Simulation summary

- orthorhombic ordered Sr$_{0.5}$Ca$_{0.5}$NbO$_{3}$ (space group Pmm2, no. 25): DFT-r2SCAN formation energy per atom -2.86 eV per atom
- LiLa2TaO6 (space group R-3): DFT-r2SCAN formation energy per atom -3.37 eV per atom
- tetragonal CsLiWO$_{4}$ (cesium lithium tungstate) (space group I-4, no. 82): r2SCAN+rVV10 formation energy per atom -2.43 eV per atom
- tetragonal Pt$_{3}$Ga (space group P4/mbm, no. 127): DFT-r2SCAN formation energy per atom -0.48 eV per atom; vs measured: Pt3Ga (Pm-3m): formation enthalpy = -165 kJ/mol (powder, direct synthesis calorimetry at 1373 K)
- monoclinic LiCrMo$_{2}$O$_{8}$ (space group P2, no. 3): r2SCAN+U formation energy per atom -2.11 eV per atom
- triclinic Na$_{2}$NiScO$_{4}$ (space group P-1, no. 2): r2SCAN+U formation energy per atom -2.23 eV per atom
- tetragonal Mg$_{7}$Co$_{3}$O$_{9}$ (space group P4/mmm, no. 123): DFT-r2SCAN formation energy per atom -2.37 eV per atom
- tetragonal CsY$_{2}$Au$_{2}$ (space group I4/mmm, no. 139): DFT-PBE formation energy per atom -0.33 eV per atom
- stannite-type Cu$_{2}$HgSiTe$_{4}$: HSEsol formation energy per atom -0.23 eV per atom
- Gd6Mg2Zn (space group I4/mmm): DFT-PBE formation energy per atom -0.11 eV per atom
- hexagonal TiOF$_{2}$ (titanium oxyfluoride) (space group P6mm, no. 183): r2SCAN+U formation energy per atom -3.44 eV per atom
- AsBiBr₄I₂ (space group P1̄, no. 2): r2SCAN+D4 formation energy per atom -0.54 eV per atom